Simulation summary

compound & symmetry & system & theory & remark & result & observed \\
\hline
TaLi7O6 & #146 & -0.75% (11-20) biaxial strain & r2SCAN+SOC & - & volume 9.1 Å³ per atom & - \\
Sn2GeSiO8 & #35 & - & HISS & - & theoretical smallest direct gap 4.696 eV & - \\
CaO4Br2 & #68 & - & rVV10 & - & lowest optical phonon at the zone centre (negative if imaginary) 70.06 cm⁻¹ & - \\
D022 Ni3Mo & - & - & r²SCAN & - & phonon-limited resistivity at 300 K 19.6 μΩ cm & - \\
Sn4Se3Te & #166 & -0.75% (0001) biaxial strain & PET-OMat-S (machine-learned potential) & - & energy relative to the unstrained cell 0.449 meV/atom; mean in-plane stress, positive in tension -0.348 GPa & - \\
LaZnN & P42/mmc & on the lattice of LaNiN & PBEsol & - & theoretical band gap 0.00 eV & - \\
MoWS3Se & #156 & +3.6% strain applied along the [0001] axis & rev-vdW-DF2 & - & energy relative to the unstrained cell 2.465 meV/atom; uniaxial stress, positive in tension 1.293 GPa & - \\
Au2In2BiSb & P-4m2 & +3% biaxial strain in the (001) plane & WC & - & density of states within about 0.2 eV of the Fermi level 0.383 states/eV per atom & - \\
SrRu2GeAs & I4mm & - & HISS & - & elastic constant C33 106.7 GPa; elastic constant C44 60.67 GPa; Poisson's ratio (Hill average) 0.184; longitudinal speed of sound in a polycrystal 4.931 km/s; transverse speed of sound in a polycrystal 3.069 km/s; elastic Debye temperature 378.8 K & - \\
Ca2SSe & #166 & -1.5% (0001) biaxial strain & OFR2 & - & energy relative to the unstrained cell 4.216 meV/atom; mean in-plane stress, positive in tension -1.747 GPa & - \\
Al2Pt2Ir & #164 & - & PBEsol & without LO-TO splitting & highest zone-center phonon 363 cm⁻¹ & - \\
monoclinic Ga2S3 & Cc & - & r²SCAN & - & volume 22.0 Å³ per atom & volume 21.34 Å³/atom (294 K, diffraction) \\